Computed values

formula; symmetry; theory; remark; result; expt.
TaW₂Ru; Fm3̄m; OFR2; -; "density of states within about 0.2 eV of the Fermi energy 0.836 states/eV per atom; ⟨vF⟩ 3.779 10⁵ m/s"; -
Mn₃Sn; Fm3̄m; HSE; not the ground state; "density of states within about 0.2 eV of the Fermi energy 0.540 states/eV per atom; electron spin polarization in an energy window around EF -64.09 %; largest on-site spin moment 4.245 μ_B"; Mn3Sn (P63/mmc): ordered moment = 2.54 μB (single crystal, for Mn, single-crystal neutron diffraction at 300 K)